linear response in r²SCAN predicts that ordered BaAlGe0.75Si0.25 (P-6m2) (spin-orbit: if heavy) has an electron-phonon coupling λ of 1.88.
GGA-PBEsol predicts that a ScTiRu2(102) slab (P4/mmm) has a work function of 4.35 eV.
r²SCAN+rVV10 gives BaAu2S2 (I4_1/amd) (temperature: 300) a lattice thermal conductivity in its best direction at 300 K by the Boltzmann equation in r2SCAN of 1.88 W/(m K), a mean lattice thermal conductivity with one isotope of each element at 300 K by the Boltzmann equation in r2SCAN of 1.58 W/(m K), a share of the heat-carrying phonons' scattering that is by four-phonon collisions at 300 K by the Boltzmann equation in r2SCAN of 19.4 %, a free path beyond which half of the heat is carried at 300 K by the Boltzmann equation in r2SCAN of 9.1 nm, a lattice thermal conductivity along a at 300 K by the Boltzmann equation in r2SCAN of 1.88 W/(m K) and a lattice thermal conductivity along b at 300 K by the Boltzmann equation in r2SCAN of 1.88 W/(m K).
r²SCAN gives LaAcAl2O6 (Fm-3m) an electronic permittivity by r2SCAN of 4.30.
r²SCAN+U, at 300 K with vibrations gives BaMnO3 (P63cm) a volume at 300 K with vibrations by r2SCAN+U of 13.95 Å³ per atom. In experiments on BaMnO3 (P63cm), the volume is 13.46 Å³/atom (diffraction).
Boltzmann equation in r²SCAN+rVV10, with Si's mass set to 33 gives zincblende Ge0.5Si0.5 (temperature: 300, mass of: Si, mass: 33.0) a share of the lattice thermal conductivity that is tunnelling between modes at 300 K by the Boltzmann equation in r2SCAN, with one element's mass changed of 0.00 %, a share of the heat-carrying phonons' scattering that is by four-phonon collisions at 300 K by the Boltzmann equation in r2SCAN, with one element's mass changed of 12.0 %, a free path beyond which half of the heat is carried at 300 K by the Boltzmann equation in r2SCAN, with one element's mass changed of 798.9 nm, a lattice thermal conductivity along a at 300 K by the Boltzmann equation in r2SCAN, with one element's mass changed of 117.81 W/(m K), a lattice thermal conductivity along b at 300 K by the Boltzmann equation in r2SCAN, with one element's mass changed of 117.81 W/(m K) and a lattice thermal conductivity along c at 300 K by the Boltzmann equation in r2SCAN, with one element's mass changed of 117.81 W/(m K).
Boltzmann equation in r²SCAN gives ErWB4 (Pbam) a share of the lattice thermal conductivity that is tunnelling between modes at 300 K by the Boltzmann equation in r2SCAN of 1.61 % and a mean width of the phonons, as a share of their frequency, at 300 K by the Boltzmann equation in r2SCAN of 0.35 %.
r²SCAN gives Ti4Pd5Sb5 (I-4) a volume of 20.9 Å³/atom.